| formula | symmetry | case | method | average volume per atom [Å3/atom] | experiment |
|---|---|---|---|---|---|
| rock-salt ZrN | Fm-3m | +2% biaxial strain in the (001) plane | DFT-PBEsol | 12 | unstrained ZrN (Fm-3m): volume = 11.99 Å³/atom (diffraction) |